r²SCAN run on KVO2(SO4) [P212121] finished: V/N = 14 Å³/atom
r²SCAN run on Mg₂ZnIn [No. 123] finished: V/N = 20 Å³/atom
r²SCAN run on K3Li(SeO3)2 [P-3m1] finished: V/N = 17 Å³/atom
r2SCAN+rVV10 run on Rb₂AuI₈ [No. 12] finished: V/N = 44 Å³/atom
r²SCAN run on SrNiGa₆ [No. 123] finished: V/N = 18 Å³/atom
r2SCAN+rVV10 run on PuTeO₅ [No. 57] finished: V/N = 15 Å³/atom
r²SCAN run on Y2Ta4Al3N3 [C2/c] finished: V/N = 15 Å³/atom
r2SCAN+rVV10 run on C₃H₇FeN₂O₂S [No. 2] finished: V/N = 10 Å³/atom [experimental value: volume = 11.21 Å³/atom (273 K, diffraction)]
r²SCAN run on Rb₂TlZn₂F₇ [No. 139] finished: V/N = 16 Å³/atom
r²SCAN run on LaNi₂Zn [No. 166] finished: V/N = 18 Å³/atom
r²SCAN run on CrMnFeGa [No. 216] finished: V/N = 13 Å³/atom
r²SCAN run on LiCuPuS3 [P21/m] finished: V/N = 19 Å³/atom